SnGeS3 (P-31m) was studied in HSE06, where its calculated band gap Eg equals 0.0 eV. As measured, SnGeS3 (monoclinic) has a band gap of 2.23 eV. Mg2ScBiO6 (R3) was studied in MACE-MPA-0 (machine-learned potential) (remark: without LO-TO splitting), where its top zone-centre optical mode equals 608 cm-1. Within HSE06, GeBi2Se2Te2 (R-3m) (at 6 GPa) (remark: doubtful) is found to have an electronic density of states near the Fermi level (within about 0.2 eV) of 0.379 states/eV per atom. HgZn4S2Se3 (R3m) (-2.4% biaxial strain in the (10-10) plane) was studied in PBEsol, where its elastic strain energy equals 9.249 meV/atom and its mean in-plane stress σ∥ (positive = tensile) equals -2.698 GPa. CuInSn (R-3m) was studied in PET-OMat-S (machine-learned potential), where its atomic volume equals 23 Å³ per atom. W2Mo3Ni (Cm) was studied in r2SCAN, where its atomic volume equals 15 Å³ per atom. Within r2SCAN-L, TiMo2Ni (R-3m) is found to have an electronic density of states near the Fermi level (within about 0.2 eV) of 1.310 states/eV per atom and an avg. Fermi velocity vF of 2.578 10⁵ m/s. Within LDA, TaS2 (P21/c) (remark: doubtful: it includes the strain energy of another functional's geometry) is found to have an E_f of -1.1 eV per atom. As measured, TaS2 (phase not stated) has a formation enthalpy of -354 kJ/mol, or -1.223 eV/atom (298.15 K). Au2HgSiSSe3 (Cm) was studied in PBE0, where its calculated Eg^dir equals 1.785 eV. ZrTa2SiC4 (P3m1) was studied in PET-MAD-S 1.6 (machine-learned potential), where its lowest zone-center optical phonon frequency (negative if imaginary) equals 74.16 cm-1. Within LDA, delta-K3AlF6 (started as Immm) is found to have an E_f of -3.4 eV per atom. When K3AlF6 (I41/a) is measured, the formation enthalpy is -795 kcal/mol, or -3.45 eV/atom (298 K). Within r2SCAN, ZrMo3V2N6 (P3m1) is found to have a calculated band gap Eg of 0.0 eV. Zn6S3Se2Te (R3m) (+1.5% shear strain between [0001] and [1-100]) was studied in r2SCAN, where its elastic strain energy equals 0.412 meV/atom and its shear stress τ equals 0.400 GPa. Co2Au3In2Bi (Pmm2) (at 4 GPa) was studied in PBEsol, where its a-axis lattice constant equals 4.351 Å, its lattice parameter b equals 6.320 Å, its unit cell dimension c equals 5.178 Å, its mass density equals 13.38 g/cm3, its average nearest-neighbor distance equals 2.644 Å and its shortest Au–neighbor distance in the first coordination shell equals 2.707 Å. Within HSE06+D3, CH4N2S (P21212) (at 0.5 GPa) (remark: doubtful) is found to have a reciprocal of the direction-averaged inverse hole effective mass of 1.695 m0. La6Sb3PSe2 (C2/m) (on the lattice of La6As3PSe2) was studied in r2SCAN, where its calculated band gap Eg equals 0.0 eV. Within PET-OMAD-S (machine-learned potential), Pb2Te3 (C2/c) is found to have a bulk elastic modulus of 30 GPa. Within PBEsol+DMFT, TaTiMoPd (P4mm) is found to have a maximum long-time d-shell magnetic moment in the paramagnetic phase of 0.097 μB, a maximum instantaneous local moment of a d shell of 1.699 μB and a m*/m_band of 1.082. Within WC, Bi2CN2O2 (P-3m1) is found to have a calculated Eg^dir of 2.315 eV. In2Ga2PAsSb2 (Amm2) was studied in MS1, where its calculated band gap Eg equals 0.0 eV. Ni3Ag3Sn2 (P4mm) was studied in PET-OMat-S (machine-learned potential) (remark: doubtful: it relaxed to a cell whose proportions differ from the given one's by over 8%), where its lowest zone-center optical phonon frequency (negative if imaginary) equals 56.09 cm-1. Within PBEsol, HfAg5 (P4/mmm) is found to have an electronic density of states near the Fermi level (within about 0.2 eV) of 0.511 states/eV per atom. Within LDA, C8H12S4 (P-1) is found to have a calculated Eg^dir of 1.473 eV. Ni5Ag2Sn (I4/mmm) was studied in r2SCAN, where its calculated band gap Eg equals 0.0 eV. Ta2CrRu (P4/mmm) was studied in PET-OMat-S (machine-learned potential), where its E_f equals -0.3 eV per atom. Within revM11, CdGeIn2O5 (P3m1) (on the lattice of CdGeGa2O5) is found to have a calculated band gap Eg of 6.4 eV. CoFe (Pnma) was studied in PBEsol, where its magnetization M equals 2.0 Bohr magnetons per atom. Experimentally, Fe0.5Co0.5 (Pm-3m) has a saturation moment per atom of 2.42 μB (magnetization). Within BEEF-vdW, Ba6NiCu (P-31c) is found to have an atomic volume of 50 Å³ per atom. Within HSE06, BeTe (F-43m) (+2.25% shear strain between [110] and [001]) is found to have a calculated band gap Eg of 2.5 eV. When unstrained BeTe (zinc blende, F-43m) is measured, the band gap is 2.8 eV (300 K, indirect, optical reflection). ScTaO4 (P1) was studied in HSE06, where its calculated band gap Eg equals 4.9 eV. YLi2Ga2 (I4/mmm) was studied in MS-PBEl, where its electronic density of states near the Fermi level (within about 0.2 eV) equals 0.454 states/eV per atom. Within SevenNet-l3i5 (machine-learned potential), Mn3Co4Pb (P4/mmm) (remark: doubtful: it relaxed to a cell whose proportions differ from the given one's by over 8%) is found to have an E_f of 0.2 eV per atom.